Q: What does revTPSS give for Tl3AsSe3 [R3m]?
A: The calculated least direct gap is 0.43 eV.
When Tl3AsSe3 (R3m) is measured, the band gap is 1.3 eV.

Task: estimate the PBE+D3 result for Tl2Te3 [Cc] (remark: D3 may have made this false).
Answer: energy of formation -0.17 eV per atom
In the lab, Tl2Te3 (C2/c) shows a formation enthalpy of -90.2 kJ/mol (at 298 K, by electromotive force measurements).